First-principles data

Task: estimate the DFT-PBE result for HfNCl [R-3m] (+0.8% biaxial strain in the (0001) plane).
Answer: calculated direct band gap 2.565 eV
Measurements on unstrained HfNCl (R-3m) find a smallest direct gap of 4.0 eV (powder, optical spectroscopy).

Task: estimate the HSE06@PBE result for Cs2Pb2Cl3Br3 [Pmmm] (under uniaxial strain of +2.4% in the [010] direction).
Answer: calculated direct band gap 2.059 eV
Experimentally, unstrained CsPbBr1.5Cl1.5 (alloy, Pnma) has a band gap of 2.72 eV.

Q: What does PW91 give for BiAlO3 [R-3c]?
A: The calculated direct band gap is 2.597 eV.

Task: estimate the HSE06@PBE result for wurtzite CdSe [P63mc].
Answer: calculated direct band gap 1.436 eV
Measurements on it find a band gap of 1.74 eV (300 K).

Task: estimate the DFT-PBE result for B1 PbTe.
Answer: calculated direct band gap 0.826 eV
As measured, it has a smallest direct gap of 0.32 eV (rocksalt, 300 K, direct).

Q: What does HSE06@PBE give for Sr2ZrHfO6 [P4mm]?
A: The calculated direct band gap is 5.728 eV.

Q: What does GW (G0W0@PBEsol) give for anatase TiO2 [I41/amd] (+1.5% biaxial strain in the (001) plane)?
A: The calculated direct band gap is 3.952 eV.
When unstrained TiO2 (anatase, I41/amd) is measured, the smallest direct gap is 3.5 eV.

Q: What does DFT-PBE give for LiBC [P63/mmc]?
A: The calculated direct band gap is 1.358 eV.

Q: What does DFT (LDA) give for AlGaSb2 [P3m1]?
A: The calculated direct band gap is 0.234 eV.

Q: What does HSE06@PBE give for BeCd2HgTe4 [Pmm2]?
A: The calculated direct band gap is 1.402 eV.

Task: estimate the PBEsol0 result for PbZnSSe [R3m] (at the lattice parameters of PbCdSSe).
Answer: calculated direct band gap 2.643 eV

Task: estimate the DFT-r2SCAN result for ordered Ga0.4Al0.6As [I-4m2].
Answer: calculated direct band gap 1.609 eV